Calculated properties

B2 RhAl in Pm-3m, -1% biaxial strain in the (111) plane / DFT-LDA / volume: 12.7 Å³/atom
Mo-W-Co compound MoWCo₆ in Cmmm / GGA-PBEsol / volume: 11.3 Å³/atom
Pb4SSe2Te in R3m, -1.5% biaxial strain in the (11-20) plane / vdW-DF-C09 / volume: 29.0 Å³/atom
SrGeF₆ in R-3m / HSE / volume: 12.7 Å³/atom
CsBrF₆ in R-3m, under biaxial strain of +2.25% in the (11-20) plane / SG4 / volume: 21.0 Å³/atom [experiment: unstrained CsBrF6 (R-3): volume = 17.48 Å³/atom (diffraction)]
Be₃ZnSe₄ (beryllium zinc selenide) in P-43m, under 7.5 GPa pressure / r²SCAN / volume: 17.0 Å³/atom
Hg2SeS in Cmmm / r²SCAN / volume: 29.2 Å³/atom
Sc-Ag compound Sc₃Ag₂ in P-3m1 / PET-OMat-S (machine-learned potential) / volume: 22.9 Å³/atom
Ba-Cu-Al compound BaCu₂Al in R-3m, +2.25% axial strain in the [0001] direction / PET-MAD-S 1.6 (machine-learned potential) / volume: 23.5 Å³/atom
Cs2ZnCl3F2 in Amm2 / GGA-PBEsol / volume: 26.2 Å³/atom
Hg₂Zn₃S₂Te₃ in R3m / PET-MAD-S 1.6 (machine-learned potential) / volume: 27.4 Å³/atom
Ge₇Si₃ in R3m / BEEF-vdW / volume: 22.9 Å³/atom
15R-ZnS in R3m, -1.5% axial strain in the [1-100] direction / GGA-PBEsol / volume: 19.1 Å³/atom [experiment: unstrained ZnS (15-layer polytype, R3m): volume = 19.85 Å³/atom (diffraction)]
CdSe in Fm-3m / GGA-PBEsol / volume: 22.4 Å³/atom [experiment: CdSe (P63mc): volume = 28.05 Å³/atom (diffraction)]
Ca-Mg-Ga compound CaMgGa₂ in Fm-3m / MS0 / volume: 21.1 Å³/atom
MgBeGe₂P₄ in I-4, under biaxial strain of -3.6% in the (001) plane / r2SCANh / volume: 18.8 Å³/atom
Al5As2P3 in R3m / r2SCAN+D4 / volume: 21.3 Å³/atom
BaMg₂AgSi (barium magnesium silver silicide) in I4mm / WC / volume: 24.6 Å³/atom
Mo-Ir-Al compound Mo₂IrAl₉ in P312 / AM05 / volume: 14.8 Å³/atom
PbCdSn₂Se₄ (lead cadmium tin selenide) in P2/m / BEEF-vdW / volume: 28.3 Å³/atom
KCa₂InI₆ (potassium calcium indium iodide) in R3 / GGA-PBEsol / volume: 41.9 Å³/atom
YZr2N3 in P-3m1 / HSE / volume: 12.6 Å³/atom
Nb-W compound NbW₄ in I4/m / r2SCAN+SOC / volume: 16.3 Å³/atom
YGa in Cmcm / rev-vdW-DF2 / volume: 23.8 Å³/atom [experiment: volume = 23.79 Å³/atom (diffraction)]
KRbLi₂Te₂ (potassium rubidium lithium telluride) in P4mm / r²SCAN / volume: 31.4 Å³/atom
Ga₃AlN₃Sb in R3m / HISS / volume: 14.8 Å³/atom
RbNaCdTe₂ (rubidium sodium cadmium telluride) in I-4m2 / r²SCAN / volume: 35.2 Å³/atom
L12 TiIr₃ in Pm-3m / MACE-MPA-0 (machine-learned potential) / volume: 14.6 Å³/atom [experiment: volume = 14.21 Å³/atom (diffraction)]
RbClF in I4/mmm / PBEsol+D3(BJ) / volume: 23.1 Å³/atom
In3PAs2 in Cmc21 / r²SCAN / volume: 27.5 Å³/atom
W-Ru-Ga compound WRu₂Ga in Fm-3m / r2SCAN-L / volume: 14.4 Å³/atom
NbRuSi (niobium ruthenium silicide) in P4/nmm / DFT-LDA / volume: 14.7 Å³/atom